First-principles data

- K2SbNbO6 (Pm): DFT-r2SCAN lattice constant a 3.997 Å, lattice constant b 7.930 Å, lattice constant c 3.998 Å, density 5.095 g/cm³, mean distance to the nearest neighbour 2.119 Å, β of the conventional cell 90.06 °
- Cu3 Ga1 N1 (Pm3̄m), at 5 GPa: DFT-r2SCAN lattice constant a 3.893 Å, density 7.722 g/cm³, mean distance to the nearest neighbour 2.108 Å, shortest distance from N to its first shell of neighbours 1.946 Å, longest distance from N to its first shell of neighbours 1.946 Å, change in volume -3.392 %
- O6 Pb2 Sn1 Ti1 (Pmm2), +0.75% biaxial strain in the (100) plane: DFT-PBE lattice constant a 4.011 Å, lattice constant b 8.063 Å, lattice constant c 4.309 Å, density 8.066 g/cm³, mean distance to the nearest neighbour 2.067 Å, shortest distance from Sn to its first shell of neighbours 2.030 Å
- S3 W1 (Pm3̄m), +1.2% biaxial strain in the (111) plane: DFT-r2SCAN lattice constant a 4.682 Å, density 4.533 g/cm³, mean distance to the nearest neighbour 2.341 Å, shortest distance from W to its first shell of neighbours 2.341 Å, longest distance from W to its first shell of neighbours 2.341 Å, strain normal to the (111) plane -1.423 %
- Br3 I3 Ru2 (Amm2), +1.2% biaxial strain in the (100) plane: PBE+D3(BJ) lattice constant a 5.959 Å, lattice constant b 11.62 Å, lattice constant c 6.749 Å, density 5.847 g/cm³, mean distance to the nearest neighbour 2.581 Å, shortest distance from Ru to its first shell of neighbours 2.538 Å
- Bi2 Mg1 O6 Ti1 (R3), -1.6% biaxial strain in the (0001) plane: DFT (LDA) lattice constant a 5.435 Å, lattice constant c 13.82 Å, density 8.262 g/cm³, mean distance to the nearest neighbour 2.007 Å, shortest distance from O to its first shell of neighbours 1.873 Å, longest distance from O to its first shell of neighbours 2.356 Å
- Ca1 Co2 Mg9 (P6/mmm), +1.6% uniaxial strain along [1-100]: DFT-PBEsol lattice constant a 8.879 Å, lattice constant c 3.926 Å, density 2.358 g/cm³, mean distance to the nearest neighbour 2.718 Å, shortest distance from Mg to its first shell of neighbours 2.546 Å, longest distance from Mg to its first shell of neighbours 3.300 Å
- C6 Nb5 (P6₃/mcm): DFT-r2SCAN lattice constant a 5.499 Å, lattice constant c 10.10 Å, density 6.741 g/cm³, mean distance to the nearest neighbour 2.212 Å, shortest distance from Nb to its first shell of neighbours 2.212 Å, longest distance from Nb to its first shell of neighbours 2.213 Å
- As1 Ca3 Sb1 (Pmm2), +1% biaxial strain in the (001) plane: DFT-PBE lattice constant a 4.841 Å, lattice constant b 5.340 Å, lattice constant c 7.191 Å, density 2.831 g/cm³, mean distance to the nearest neighbour 3.018 Å, shortest distance from As to its first shell of neighbours 2.963 Å
- 10H-ZnS (P63mc), -1.2% uniaxial strain along [0001]: DFT-PBE lattice constant a 3.859 Å, lattice constant c 31.07 Å, density 4.037 g/cm³, mean distance to the nearest neighbour 2.346 Å, shortest distance from Zn to its first shell of neighbours 2.345 Å, longest distance from Zn to its first shell of neighbours 2.356 Å [experiment: unstrained ZnS (phase not stated): density 4.09 g/cm³ (300 K); unstrained ZnS (wurtzite 10H, P63mc): a = 3.824, c = 31.2 Å]
- Ag1 H2 Li1 O2 (Pm), at 4 GPa: DFT-PBEsol lattice constant a 3.444 Å, lattice constant b 3.236 Å, lattice constant c 5.104 Å, density 4.462 g/cm³, mean distance to the nearest neighbour 1.359 Å, shortest distance from Li to its first shell of neighbours 1.865 Å
- La1 Na1 O6 Ti2 (P4/mmm), -1.6% uniaxial strain along [110]: DFT-PBEsol lattice constant a 3.828 Å, lattice constant c 7.829 Å, density 5.119 g/cm³, mean distance to the nearest neighbour 2.070 Å, shortest distance from Na to its first shell of neighbours 2.679 Å, longest distance from Na to its first shell of neighbours 2.839 Å
- layered perovskite Na₂La₂Ti₃O₁₀, at 4 GPa: DFT-PBEsol lattice constant a 3.801 Å, lattice constant c 28.08 Å, density 5.135 g/cm³, mean distance to the nearest neighbour 1.983 Å, shortest distance from O to its first shell of neighbours 1.732 Å, longest distance from O to its first shell of neighbours 1.946 Å [experiment: Na2La2Ti3O10 (I4/mmm) at ambient pressure: a = 3.836, c = 28.538 Å (powder XRD)]
- N5 Nb4 Ta1 (R3̄m), at 8 GPa: DFT-PBEsol lattice constant a 3.074 Å, lattice constant c 37.60 Å, density 10.08 g/cm³, mean distance to the nearest neighbour 2.165 Å
- TiO₂-II (Pbcn), +0.75% biaxial strain in the (100) plane: DFT-PBE lattice constant a 4.548 Å, lattice constant b 5.617 Å, lattice constant c 4.968 Å, density 4.180 g/cm³, mean distance to the nearest neighbour 1.881 Å, shortest distance from O to its first shell of neighbours 1.881 Å [experiment: TiO2 (Pbcn): a = 4.531, b = 5.501, c = 4.906 Å (powder, on the paper's own axes); unstrained TiO2 (srilankite, Pbcn): density 4.39 g/cm³]
- Se2 Sn1 (Ibam), +0.5% uniaxial strain along [100]: r2SCAN+D3(BJ) lattice constant a 6.402 Å, lattice constant b 9.270 Å, lattice constant c 6.655 Å, density 4.653 g/cm³, mean distance to the nearest neighbour 2.553 Å, shortest distance from Se to its first shell of neighbours 2.553 Å [experiment: unstrained Se2 Sn1 (trigonal, P-3m1): density 6.01 g/cm³]